SiO2 (P6222) by PBE → volume per atom 14 A^3/atom; vs expt.: volume 13.23 Å³/atom (diffraction)
monoclinic In2GaPAs2 (Cm), (001) plane strained biaxially by -2% by r²SCAN+D4 → volume per atom 25 A^3/atom
orthorhombic AlB5P6 (Amm2), pressurized to 6 GPa by LDA → volume per atom 14 A^3/atom
monoclinic Co2PtRuSi4 (Pm) by PBEsol → volume per atom 13 A^3/atom
α-titanium, (0001) plane strained biaxially by +1% by GFN1-xTB (tight binding) → volume per atom 18 A^3/atom; vs expt.: unstrained Ti (P63/mmc): volume 17.64 Å³/atom (diffraction)
Co3Ni3Sn4TeS3 (Cm), -0.8% uniaxial strain along [010] by PBE → volume per atom 17 A^3/atom
tetragonal ordered Mg0.5Cd0.5Te (I-42d), +1% axial strain in the [001] direction by PBEsol → volume per atom 34 A^3/atom
monoclinic Bi4O4SeTe (C2/m), +3% axial strain in the [001] direction by PBE → volume per atom 20 A^3/atom
monoclinic KNaH4N2 (Pm) by PET-OMat-S (machine-learned potential) → volume per atom 13 A^3/atom
orthorhombic LiPdSi2 (Cmcm) by optB88-vdW → volume per atom 17 A^3/atom
tetragonal ordered Hf0.5Ti0.5N (P4/mmm), pressurized to 6 GPa by PBEsol → volume per atom 10 A^3/atom
InGaAlSb3 (P3m1), +1.5% uniaxial strain along [1-100] by PBE → volume per atom 32 A^3/atom
hexagonal ScV2N2Br (P-6m2) by PET-OMat-S (machine-learned potential) → volume per atom 13 A^3/atom
orthorhombic AlGa2P3 (Imm2) by GFN1-xTB (tight binding) → volume per atom 22 A^3/atom
trigonal In3Ga2AlN6 (P3m1) by PET-MAD-S 1.6 (machine-learned potential) → volume per atom 13 A^3/atom
tetragonal Ba2BiTaO6 (P4/mmm) by SevenNet-0 (machine-learned potential) → volume per atom 16 A^3/atom
trigonal ordered GeS0.5Se1.5 (P3m1) by PBE+D3(BJ) → volume per atom 22 A^3/atom
trigonal HfTiNbN3 (P3m1) by LDA → volume per atom 10 A^3/atom
monoclinic RuV2NbO8 (Cm), +1.5% axial strain in the [001] direction by PET-OMat-S (machine-learned potential) → volume per atom 13 A^3/atom
tetragonal CaCoO2 (P4/mmm) by rigid-ion Morse (force field) (remark: doubtful: it relaxed to a cell whose proportions differ from the given one's by over 8%) → volume per atom 12 A^3/atom
spinel Y2CdS4, pressurized to 1.5 GPa by PBEsol → volume per atom 24 A^3/atom
rhombohedral ordered Sn0.25Si0.25Ge0.5 (R-3m), (0001) plane strained biaxially by +0.75% by PBE → volume per atom 26 A^3/atom
AlB3N4 (Pmm2), at 3 GPa by PET-OMAD-S+D3(BJ) (machine-learned potential) → volume per atom 9 A^3/atom
orthorhombic HfVP2 (Imm2) by rVV10 → volume per atom 16 A^3/atom